## Cs2Ag2TiTe4 (C222)
MACE-MPA-0 (machine-learned potential) results
formation energy per atom: -0.76 eV per atom

## Al1 As2 In5 P4 (P3m1, no. 156)
HSE results
remark: without LO-TO splitting
highest-frequency Γ mode without LO–TO splitting: 431 cm-1

## S3 Se2 Te1 Ti3 (R3, no. 146), uniaxial strain ∥ [0001]: +3.6%
r2SCAN+D3(BJ) results
electronic DOS in a window of about ±0.2 eV centered on the Fermi energy: 0.281 states/eV per atom
energy relative to the unstrained structure: 2.865 meV per atom
uniaxial tensile stress (negative in compression): 1.077 GPa

## Al1 B1 Ga2 P4 (I-42m, no. 121)
HSE results
computed E_gap: 1.81 eV

## Lu2 Mg1 O4 (Imma, no. 74)
GGA-PBEsol results
static dielectric constant ε0: 11.8

## cubic TiAl3, under +4.5% shear between [110] and [001]
HSE results
computed E_gap: 0.00 eV
experiment: unstrained TiAl3 (phase not stated): band gap = 0 eV (metallic, no gap)

## tetradymite-type Sb2SeTe2, at 1 GPa
r2SCAN+D3(BJ) results
ΔV/V0: -2.885 %

## Ni1 O2 (P63mc, no. 186), (0001) in-plane biaxial strain of +1.5%
rVV10 results
remark: doubtful: it relaxed to a cell whose proportions differ from the given one's by over 8%
volume: 10.2 Å^3/atom

## Co1 Cu1 W1 (Imm2, no. 44)
HSE results
remark: without LO-TO splitting
highest-frequency Γ mode without LO–TO splitting: 272 cm-1

## N5 P1 Sr9 (Cm, no. 8)
PET-OMat-S (machine-learned potential) results
bulk modulus K: 39 GPa

## Al2 Hf1 Ti1 (P4/mmm, no. 123)
optB88-vdW results
volume: 17.5 Å^3/atom

## Hf1 O6 Sn2 (P-31m, no. 162), uniaxial strain ∥ [0001]: +1.2%
r²SCAN results
static dielectric constant ε0: 16.2

## rock-salt ZrN, (111) in-plane biaxial strain of -2.4%
HSE results
computed E_gap: 0.00 eV
experiment: unstrained ZrN (Fm-3m): band gap = 0 eV (a metal, no gap)

## Ag1 V1 Zr1 (P4/nmm, no. 129), at 7.5 GPa
PET-OMat-S (machine-learned potential) results
volume: 17.0 Å^3/atom

## Cu1 Ga1 Pt2 (Cmmm, no. 65)
optPBE-vdW results
formation energy per atom: -0.42 eV per atom

## Cd2 In1 Pt1 (P4/mmm, no. 123)
GGA-PBEsol results
bulk modulus K: 109 GPa

## Ir10 Ta1 W1 (C2/m, no. 12)
vdW-DF-C09 results
remark: doubtful: it includes the strain energy of another functional's geometry
formation energy per atom: -0.33 eV per atom

## Cd1 In1 Sr1 (C2/m, no. 12)
r2SCAN+SOC results
electronic DOS in a window of about ±0.2 eV centered on the Fermi energy: 0.422 states/eV per atom

## AlGaSi2O6 (P31m)
PBEsol+D3(BJ) results
remark: doubtful: it includes the strain energy of another functional's geometry
formation energy per atom: -2.55 eV per atom

## r-BN (R3m), +1% uniaxial strain along [11-20]
r2SCAN+rVV10 results
remark: doubtful: two programs disagree under rev-vdW-DF2
c-axis lattice thermal conductivity at 300 K: 11.95 W m-1 K-1
experiment: unstrained BN (hexagonal, P63/mmc): thermal conductivity = 3 W/(m K) (along c, approximate value)

## Ge3 Si6 Sn1 (Imm2, no. 44)
GGA-PBEsol results
frequency of the lowest Γ-point optical mode (negative values denote imaginary frequencies): 51.79 cm-1

## Cu1 Nb1 Pd1 Ru1 (Pmmm, no. 47)
DFT-LDA results
electronic DOS in a window of about ±0.2 eV centered on the Fermi energy: 0.263 states/eV per atom
mean Fermi velocity ⟨vF⟩: 4.611 10⁵ m/s

## SrCaSn2Te4 (P2/m)
r2SCAN+SOC results
volume: 34.2 Å^3/atom

## Ge1 O2 (Pa-3, no. 205)
MACE-MPA-0 (machine-learned potential) results
formation energy per atom: -1.56 eV per atom
experiment: Ge1 O2 (phase not stated): formation enthalpy = -580 kJ/mol, or -2 eV/atom (298 K)

## O4 Si1 Ti1 (Cmmm, no. 65)
vdW-DF3-opt1 results
frequency of the lowest Γ-point optical mode (negative values denote imaginary frequencies): 103.4 cm-1

## Cd5 S1 Se5 Zn1 (R3, no. 146), (0001) in-plane biaxial strain of -0.5%
HSE12s results
computed direct gap Eg,dir: 1.859 eV
energy relative to the unstrained structure: 0.407 meV per atom
mean in-plane stress σ∥ (positive = tensile): -0.480 GPa

## Mg1 O8 P2 Sn1 (C2/m, no. 12), (100) in-plane biaxial strain of -1.5%
r²SCAN results
longest Mg–neighbour distance in the first coordination sphere: 2.163 angstrom
strain perpendicular to the (100) plane: 0.985 %

## CaAg4P2 (R-3m)
MACE-MPA-0 (machine-learned potential) results
polycrystalline shear modulus in the Voigt-Reuss-Hill approximation: 18.50 GPa
VRH Young's modulus: 50.70 GPa
elastic stiffness constant C11: 112.3 GPa
elastic stiffness constant C12: 75.32 GPa
elastic stiffness constant C13: 36.23 GPa
elastic stiffness constant C33: 84.92 GPa

## Cs1 N3 (R-3m, no. 166)
WC results
remark: without LO-TO splitting
highest-frequency Γ mode without LO–TO splitting: 2034 cm-1
experiment: Cs1 N3 (I4/mcm): highest zone-centre phonon = 2022 cm⁻¹ (azide antisymmetric stretch (nu3), infrared active)

## SrCaBr2 (R-3m)
PET-OMat-S (machine-learned potential) results
remark: without LO-TO splitting
highest-frequency Γ mode without LO–TO splitting: 154 cm-1

## C1 In1 O1 Y1 (R-3m, no. 166)
SOGGA results
CBM effective mass: 0.23 m₀

## full-Heusler MnFe2Si, (110) in-plane biaxial strain of -1.6%
GGA-PBEsol results
frequency of the lowest Γ-point optical mode (negative values denote imaginary frequencies): 255.7 cm-1